With HSE06 hybrid DFT, we obtain for cubic SrTiO3 (#221) (optimization started from an orthorhombic Pmmm cell) a calculated direct gap Eg,dir of 3.673 eV. Experimentally, it has a smallest direct gap of 3.75 eV (cubic perovskite). With GGA-PBE, we obtain for CoSe (#63) ((001) in-plane biaxial strain of +2%) a longest Se–X distance (X = first-shell neighbor) of 2.502 angstrom and a strain perpendicular to the (001) plane of -1.240 %. With PET-OMAD-S (machine-learned potential), we obtain for TaNb4C5 (P-6m2) a c44 of 72.60 GPa. Calculations on ordered Si0.5Ge0.5 (#51) ((010) in-plane biaxial strain of -1%) with GFN1-xTB (tight binding) (remark: without LO-TO splitting) yield a highest phonon wavenumber at q = 0 (without LO–TO splitting) of 450 1/cm. Experimentally, Si0.5Ge0.5 (diamond-type random alloy, Fd-3m) has a highest zone-centre phonon of 490 cm⁻¹ (film, 300 K, Raman scattering). With TPSS, we obtain for FeRh2Pd (#99) (in the FeCo2Pd lattice) a mean density of states in a window of roughly ±0.2 eV centred on EF of 1.177 states/eV per atom, an average vF of 3.273 10⁵ m/s, a spin polarisation near the Fermi level of -5.61 % and a largest local spin magnetic moment μ_spin of 2.560 Bohr magnetons. Calculations on ordered HgSe0.5Te0.5 (#47) with revTPSS yield a mean density of states in a window of roughly ±0.4 eV centred on EF of 0.454 states/eV per atom. Calculations on In2Ga2P3As (#25) (under uniaxial strain of +2% in the [100] direction, other dimensions fixed) with PBE+D3 yield a calculated direct gap Eg,dir of 0.596 eV. With DFT-LDA, we obtain for Li2Y (#227) a calculated bandgap energy of 0.00 eV. Calculations on B3Al2NP4 (Cm) with PET-OMAD-S (machine-learned potential) yield a cell volume per atom of 15.3 Å³ per atom. With GGA-PBE, we obtain for BaMn2HfO6 (#146) a mass density of 6.757 g/cm^3, a mean nearest-neighbor separation of 2.045 angstrom, a lattice parameter a of 5.408 angstrom, a c of 15.18 angstrom and an average first-shell bond length around the Mn site of 2.122 angstrom. With PBE+D3(BJ), we obtain for HfPtSe4 (#10) ((100) in-plane biaxial strain of +1.5%) a lattice parameter a of 5.790 angstrom, a unit-cell edge length b of 3.799 angstrom, a c of 6.202 angstrom, a mass density of 8.398 g/cm^3, a mean nearest-neighbor separation of 2.581 angstrom and a shortest Hf–X distance (X in the first shell) of 2.661 angstrom. Calculations on InNiSb2 (#115) with GGA-PBE yield a mean density of states in a window of roughly ±0.2 eV centred on EF of 0.450 states/eV per atom and an average vF of 5.175 10⁵ m/s. Calculations on ScInAl2As4 (P3m1) (+1.5% biaxial strain in the (0001) plane) with HSE06 hybrid DFT yield a calculated direct gap Eg,dir of 1.659 eV. Calculations on LiVF3 (#148) with LDA+U yield a magnetic moment of 0.00 μB per atom. With GGA-PBE, we obtain for ordered Cd0.75Zn0.25S (#215) a calculated direct gap Eg,dir of 1.201 eV. Calculations on PbHgS2 (#160) with DFT-LDA yield a calculated direct gap Eg,dir of 0.817 eV. Calculations on W2GeSiO8 (#82) with r2SCAN meta-GGA yield a calculated bandgap energy of 0.00 eV. With GGA-PBEsol, we obtain for Fe3Co2Pd7 (#115) a magnetic moment of 1.27 μB per atom. With r2SCAN meta-GGA, we obtain for BiAlO3 (#160) (+3% biaxial strain parallel to (0001), zero out-of-plane strain) a hole eff. mass (directional harmonic avg.) of 1.399 m0, an energy relative to the unstrained structure of 22.29 meV atom⁻¹ and a mean biaxial stress (tension positive) of 10.41 GPa. With GGA-PBEsol, we obtain for NaBiSSe (#109) a hole eff. mass (directional harmonic avg.) of 0.128 m0. Calculations on a sheet of GaAs with DFT-LDA yield an E_vac − E_VBM of 5.40 eV. Calculations on HfPtS4 (#10) ((100) in-plane biaxial strain of -0.75%) with rev-vdW-DF2 yield an electron effective mass of 0.41 m0. Calculations on Li5MoNAs2 (#123) with GGA-PBEsol yield a mean density of states in a window of roughly ±0.2 eV centred on EF of 0.373 states/eV per atom. Calculations on Eu3Pd5Si (#74) with PBE+U yield a calculated lowest unoccupied minus highest occupied band energy on the Brillouin-zone sampling grid (can exceed the band gap, 0 if smaller than 0.1 eV) of 0.00 eV.